{"compound": "EuAsO4", "space_group": "I41/amd", "method": "HSE06+D3", "largest atomic moment [μB]": 5.89, "magnetisation [T]": 0.87, "lead of parallel spins over the best other order [meV per magnetic atom]": 0.0}
{"compound": "Cr₃O₁₀V₂", "space_group": "P2₁/c", "method": "r2SCAN+U", "largest atomic moment [μB]": 2.32, "magnetisation [T]": 0.64, "size of the spin polarisation at Fermi level [%]": 100, "lead of parallel spins over the best other order [meV per magnetic atom]": 17}
{"compound": "MnSb₄Se₇", "space_group": "C2/m", "method": "r2SCAN+rVV10", "largest atomic moment [μB]": 4.31, "magnetisation [T]": 0.00, "lead of parallel spins over the best other order [meV per magnetic atom]": -18}
{"compound": "InMn₃O₄", "space_group": "P4̄3m", "method": "r²SCAN", "largest atomic moment [μB]": 3.97, "magnetisation [T]": 0.00, "size of the spin polarisation at Fermi level [%]": 0.0, "lead of parallel spins over the best other order [meV per magnetic atom]": -173}
{"compound": "ZnMnPN3", "space_group": "P21", "method": "r2SCAN+rVV10", "largest atomic moment [μB]": 3.87, "magnetisation [T]": 0.00, "lead of parallel spins over the best other order [meV per magnetic atom]": -117.7}
{"compound": "Fe₃O₁₁S₂Tl₂", "space_group": "P321", "method": "r²SCAN", "largest atomic moment [μB]": 3.59, "magnetisation [T]": 0.16, "size of the spin polarisation at Fermi level [%]": 96, "lead of parallel spins over the best other order [meV per magnetic atom]": -175.1}
{"compound": "BrClNi", "space_group": "R3m", "method": "GGA-PBE", "largest atomic moment [μB]": 1.44, "magnetisation [T]": 0.00, "lead of parallel spins over the best other order [meV per magnetic atom]": -1}
{"compound": "ErMnSi", "space_group": "Pnma", "method": "r²SCAN", "remark": "4f moments left out", "largest atomic moment [μB]": 3.56, "magnetisation [T]": 0.00, "size of the spin polarisation at Fermi level [%]": 0.0, "lead of parallel spins over the best other order [meV per magnetic atom]": -129}
{"compound": "Cs₃NiO₆", "space_group": "P1̄", "method": "r2SCAN+U", "remark": "the magnetic order is undecided", "largest atomic moment [μB]": 0.79, "magnetisation [T]": 0.10, "lead of parallel spins over the best other order [meV per magnetic atom]": -5}
{"compound": "FeO₈Ta₂V", "space_group": "Imm2", "method": "r2SCAN+U", "largest atomic moment [μB]": 3.99, "magnetisation [T]": 0.26, "lead of parallel spins over the best other order [meV per magnetic atom]": -67}
{"compound": "CGd₂Te", "space_group": "P6₃/mmc", "method": "r²SCAN", "largest atomic moment [μB]": 6.98, "magnetisation [T]": 0.00, "size of the spin polarisation at Fermi level [%]": 0.0, "lead of parallel spins over the best other order [meV per magnetic atom]": -1}
{"compound": "Eu3Ta2O3N4", "space_group": "I4/mmm", "method": "GGA-PBE", "largest atomic moment [μB]": 6.50, "magnetisation [T]": 1.32, "size of the spin polarisation at Fermi level [%]": 100, "lead of parallel spins over the best other order [meV per magnetic atom]": 8}
{"compound": "CoLi₂O₃", "space_group": "Cmc2₁", "method": "r2SCAN+U", "largest atomic moment [μB]": 2.91, "magnetisation [T]": 0.00, "lead of parallel spins over the best other order [meV per magnetic atom]": -196}
{"compound": "CaVSiO5", "space_group": "Cc", "method": "r²SCAN", "largest atomic moment [μB]": 0.73, "magnetisation [T]": 0.00, "lead of parallel spins over the best other order [meV per magnetic atom]": -1}
{"compound": "CoCuF₆", "space_group": "P2₁/c", "method": "r²SCAN", "largest atomic moment [μB]": 2.97, "magnetisation [T]": 0.00, "lead of parallel spins over the best other order [meV per magnetic atom]": -153}
{"compound": "FeLi₃S₄", "space_group": "I4̄2m", "method": "GGA-PBE", "largest atomic moment [μB]": 0.71, "magnetisation [T]": 0.07, "size of the spin polarisation at Fermi level [%]": 98, "lead of parallel spins over the best other order [meV per magnetic atom]": 3}
{"compound": "Gd₂O₅Rb₃", "space_group": "P2/m", "method": "r²SCAN", "largest atomic moment [μB]": 6.86, "magnetisation [T]": 0.00, "lead of parallel spins over the best other order [meV per magnetic atom]": -4}
{"compound": "FeLiO₁₀Se₄", "space_group": "Pnc2", "method": "r2SCAN+U", "largest atomic moment [μB]": 4.03, "magnetisation [T]": 0.00, "lead of parallel spins over the best other order [meV per magnetic atom]": -10}
{"compound": "ErO₆RuSr₂ double perovskite", "method": "r²SCAN", "remark": "4f moments left out", "largest atomic moment [μB]": 1.60, "magnetisation [T]": 0.00, "lead of parallel spins over the best other order [meV per magnetic atom]": -39, "measured": "ordered moment = 4.59 μB (for Er, at 4.2 K, by neutron diffraction)"}
{"compound": "Ag₂O₆TcU", "space_group": "R3̄", "method": "r²SCAN", "largest atomic moment [μB]": 1.60, "magnetisation [T]": 0.00, "lead of parallel spins over the best other order [meV per magnetic atom]": -24}
{"compound": "CsNi₂Te₂", "space_group": "I4/mmm", "method": "r²SCAN", "largest atomic moment [μB]": 0.53, "magnetisation [T]": 0.00, "size of the spin polarisation at Fermi level [%]": 0.0, "lead of parallel spins over the best other order [meV per magnetic atom]": -9}
{"compound": "Ag₂K₃O₄", "space_group": "C2/m", "method": "r²SCAN", "largest atomic moment [μB]": 0.35, "magnetisation [T]": 0.00, "lead of parallel spins over the best other order [meV per magnetic atom]": -23}
{"compound": "Cl₆KVW", "space_group": "P1", "method": "HSE06", "largest atomic moment [μB]": 2.37, "magnetisation [T]": 0.00}
{"compound": "GdPtSn", "space_group": "P6̄2m", "method": "GGA-PBE", "largest atomic moment [μB]": 6.96, "magnetisation [T]": 0.00, "size of the spin polarisation at Fermi level [%]": 0.0, "lead of parallel spins over the best other order [meV per magnetic atom]": -4}